DFT results

Compound & Symmetry & Functional & Result & observed \\
\hline
silver subfluoride (Ag$_2$F) & - & r2SCAN & ρ 8.77 g cm⁻³; energy relative to competing phases -48 meV/atom; E$_{coh}$ 3.05 eV per atom; density of states at the Fermi level 0.11 per eV per atom & density 8.57 g/cm³ \\
Ba3Zr2Te2S5 & I4/mmm & r²SCAN+rVV10 & net magnetization 0.00 μB/atom & - \\
Ce$_3$SnC & Pm$\bar{3}$m & r²SCAN+rVV10 & cell volume per atom 24.8 Å³/atom & - \\
defect chalcopyrite HgGa$_2$Se$_4$ & - & GW (G0W0@r²SCAN) & calculated band gap E$_g$ 2.13 eV & band gap 1.8 eV (powder, 295 K, diffuse reflectance) \\
CuP$_2$ & P2$_1$/c & r2SCAN & ρ 4.35 g cm⁻³; energy relative to competing phases -23 meV/atom; E$_{coh}$ 3.72 eV per atom & density 4.2 g/cm³ \\
BaLa$_2$MgO$_5$ & Immm & HSE06 & calculated minimum direct band gap 4.32 eV; ρ 6.19 g cm⁻³; energy relative to competing phases 27 meV/atom & - \\
Li2CaSnS4 & Pmn21 & PBEsol & e$_{33}$,max 0.91 C m⁻²; piezoelectric charge coefficient d$_{33}$ along the direction of its maximum 65.7 pC/N; maximum longitudinal piezoelectric voltage coefficient 415.5 mV m/N; largest shear component of the piezoelectric tensor d$_{ij}$ 75.0 pC/N; hydrostatic piezoelectric coefficient d$_h$ 15.4 pC/N; maximum thickness-extensional electromechanical coupling k_t² 21.5 % & - \\
LaRh$_4$Be$_6$ & P$\bar{6}$m2 & r2SCAN & cell volume per atom 12.8 Å³/atom & - \\
MgInGaSe4 & I-4 & r²SCAN, static, by perturbation theory & maximum static SHG coefficient for parallel polarizations 33.70 pm/V; powder-averaged static SHG coefficient 24.67 pm/V & - \\
ordered Hf$_{0.5}$Ti$_{0.5}$Ru & R$\bar{3}$m & r2SCAN & ρ 11.36 g cm⁻³; energy relative to competing phases 27 meV/atom; E$_{coh}$ 6.73 eV per atom; density of states at the Fermi level 0.21 per eV per atom & - \\
NaAcGeS$_4$ & P2$_1$ & PBEsol & formation energy -1.25 eV per atom & - \\
BaPbTi$_2$O$_6$ & Pmm2 & r2SCAN & net magnetization 0.00 μB/atom & - \\